Calculated properties

compound  symmetry  system  observed  functional  result
LiIO3  P63  W substituting for I, 1 in 6  undoped LiIO3 (P63): band gap = 4.43 eV (experimental indirect gap at room temperature)  HSE06  calculated largest eigenvalue gap in the neighborhood of the Fermi level 4.250 eV; calculated highest occupied to lowest unoccupied eigenvalue gap 0.000 eV; total spin magnetic moment of the cell 1 Bohr magnetons; maximum atom-resolved spin moment 0.206 Bohr magnetons
AlBN2  -  (11-20) film, about 9 Å thick ({110} on the underlying cubic axes)  -  HSE06@PBE  calculated electronic band gap 3.82 eV
rhombohedral TiSiC2  #160  In replacing Si (In_Si), 1-in-7 replacement  -  r2SCAN  maximum atom-resolved spin moment 0.091 Bohr magnetons
cubic CsCl  #221  -  band gap = 8.1 eV  HSE06@PBE  calculated electronic band gap 6.53 eV